Simulation summary

Compound  Space group  Case  Theory  Remark  Formation energy from the elements [eV atom⁻¹]  experimental value
Ta7Nb5Cr4  P-43m  -  r²SCAN-L  doubtful: it includes the strain energy of another functional's geometry  0.10  -
antifluorite Mg2Ge  Fm-3m  -  HSE06  doubtful: it includes the strain energy of another functional's geometry  -0.32  formation enthalpy -115 kJ/mol, or -0.3973 eV/atom (298 K, derived from thermodynamic data)
Zr<sub>2</sub>MoCu  P4/mmm  -  r2SCAN  -  -0.10  -
CsPbInBrCl<sub>5</sub>  P1  -  r2SCAN  -  -1.56  -
K2NiCl5  I4mm  -  r2SCAN  -  -1.52  -
stishovite (silicon dioxide)  P4<sub>2</sub>/mnm  -  r2SCAN  -  -2.88  formation enthalpy -874.4 kJ/mol (stishovite, 298 K)
Zr3S2Se4  C2/m  sheet, 1 layer  HSE06+D3(BJ)  doubtful: it includes the strain energy of another functional's geometry  -1.49  -
Pb<sub>3</sub>Mg<sub>2</sub>Se<sub>2</sub>Te<sub>3</sub>  Immm  -  PBEsol  -  -0.62  -
Y2ZnSn  P21/m  -  BEEF-vdW  doubtful: it includes the strain energy of another functional's geometry  -0.54  -
TiTaGe  I4/mmm  -  r²SCAN+SOC  -  -0.52  -
ZrTe<sub>2</sub> (zirconium ditelluride)  R-3m  -  LDA  doubtful: it includes the strain energy of another functional's geometry  -0.84  ZrTe2 (P-3m1): formation enthalpy -294.1 kJ/mol (powder, 298.15 K, fluorine combustion calorimetry)
Pt3Ag2  P-3m1  -  SOGGA  doubtful: it includes the strain energy of another functional's geometry  0.01  -
LaCu<sub>2</sub>F<sub>6</sub>  C2/m  -  PBEsol  -  -2.49  -
Sn<sub>3</sub>SiGe  Imma  -  SOGGA  -  0.10  -
Li<sub>2</sub>NiIn  F-43m  -  PET-OMat-S (machine-learned potential)  -  -0.23  -
HfTa2TiSi2  Pmc21  -  MACE-MPA-0 (machine-learned potential)  -  -0.62  -
CuIr<sub>3</sub>In<sub>8</sub>  Pm-3m  -  r²SCAN+D3(BJ)-ATM+SOC  -  -0.22  -
Cu<sub>2</sub>Al<sub>2</sub>S<sub>3</sub>Te  C2  -  PET-MAD-S 1.6 (machine-learned potential)  -  -0.81  -
Al<sub>5</sub>As<sub>3</sub>Sb<sub>2</sub>  R3m  -  HSE06  -  -0.45  -
GaAl<sub>2</sub>N<sub>3</sub>  P31m  -  HSE06  doubtful: it includes the strain energy of another functional's geometry  -1.24  -
AuAsTe  Pca21  -  r²SCAN+rVV10  -  -0.03  -
ScRhGe  P-62m  -  TM  doubtful: it includes the strain energy of another functional's geometry  -1.05  -
SnSi<sub>6</sub>C<sub>7</sub>  R3  -  PET-OMat-S (machine-learned potential)  -  -0.09  -
Ca<sub>2</sub>IrRhO<sub>6</sub>  C2/m  -  PBEsol  -  -1.82  -
MnPd4Cu4  I4/mmm  -  LDA  doubtful: it includes the strain energy of another functional's geometry  -0.06  -
Sr<sub>3</sub>In<sub>4</sub>O<sub>9</sub>  R32  -  SevenNet-0+D3(BJ) (machine-learned potential)  -  -2.13  -
Ba<sub>2</sub>Pt<sub>2</sub>Ga<sub>2</sub>SnPbGe<sub>2</sub>  C2  -  LAK  doubtful: it includes the strain energy of another functional's geometry  -0.59  -
Ti<sub>3</sub>Bi  I4/mcm  -  BEEF-vdW  doubtful: it includes the strain energy of another functional's geometry  -0.05  -
Al<sub>2</sub>Ga<sub>2</sub>PSb<sub>3</sub>  Amm2  -  r2SCAN  -  -0.28  -
Mo<sub>3</sub>As  Pm-3n  -  LDA  -  -0.06  -
In2Al3Ga3Te4S4  Cm  -  PET-OMAD-S+D3(BJ) (machine-learned potential)  -  -0.43  -
LaAgAl<sub>4</sub>Ge<sub>2</sub>  R-3m  -  PBEsol  -  -0.33  -